tantalum pentoxide (Cmmm, No. 65), ε$_{biax}$ = +2% in the (100) plane by PBEsol -> volume per atom 14.2 A^3/atom [measured: unstrained Ta2O5 (Pmmm): volume 12.73 Å³/atom (diffraction)]